Simulation summary

When Hf1 Pt1 Se6 Ti1 (space group P312, No. 149) is calculated with vdW-DF2 (remark: without LO-TO splitting), the highest-frequency Γ mode without LO–TO splitting is 208 1/cm. When ordered Ge0.625Si0.375 (space group R3m, No. 160) is calculated with DFT-PBEsol (remark: without LO-TO splitting), the highest-frequency Γ mode without LO–TO splitting is 400 1/cm. When Ce3 Co1 Sn1 (space group Pm-3m, No. 221) is calculated with PET-OMat-S (machine-learned potential) (remark: without LO-TO splitting), the highest-frequency Γ mode without LO–TO splitting is 176 1/cm. When Ir1 Ru1 Y1 (space group Imma, No. 74) is calculated with DFT-HSE06 (remark: without LO-TO splitting), the highest-frequency Γ mode without LO–TO splitting is 231 1/cm. When Al4 As3 Ga1 N2 (space group R3m, No. 160) (+1.5% biaxial strain in the (0001) plane) is calculated with PET-MAD-S 1.6 (machine-learned potential) (remark: without LO-TO splitting), the highest-frequency Γ mode without LO–TO splitting is 733 1/cm. When EuNiZnAl2 (space group I4mm) is calculated with HISS (remark: without LO-TO splitting), the highest-frequency Γ mode without LO–TO splitting is 297 1/cm. When MgO (space group Pm-3n) is calculated with DFT-PBEsol (remark: without LO-TO splitting), the highest-frequency Γ mode without LO–TO splitting is 686 1/cm. In the lab, MgO (rocksalt, Fm-3m) shows a highest zone-centre phonon of 396.5 cm⁻¹ (single crystal, 295 K, infrared reflectance). When bismuth sulfobromide (space group P2_1/m, No. 11) is calculated with r2SCAN+D3(BJ) (remark: without LO-TO splitting), the highest-frequency Γ mode without LO–TO splitting is 266 1/cm. Experimentally, BiSBr (Pnma) has a highest zone-centre phonon of 286.7 cm⁻¹ (Raman spectroscopy). When ordered Sn0.125Si0.875C (space group R3m, No. 160) is calculated with PET-OMat-S+D3(BJ) (machine-learned potential) (remark: without LO-TO splitting), the highest-frequency Γ mode without LO–TO splitting is 929 1/cm. We ran HISS on Ag5 Sr1 (space group P6/mmm, No. 191) (on the lattice of SrMg5) (remark: without LO-TO splitting) and found that its highest-frequency Γ mode without LO–TO splitting is 82 1/cm. We ran SevenNet-0 (machine-learned potential) on osmium tetraphosphide (space group C222_1, No. 20) (remark: without LO-TO splitting) and found that its highest-frequency Γ mode without LO–TO splitting is 372 1/cm. We ran PET-OMat-S+D3(BJ) (machine-learned potential) on ZnIn3PTe4 (space group P1) (remark: without LO-TO splitting) and found that its highest-frequency Γ mode without LO–TO splitting is 320 1/cm.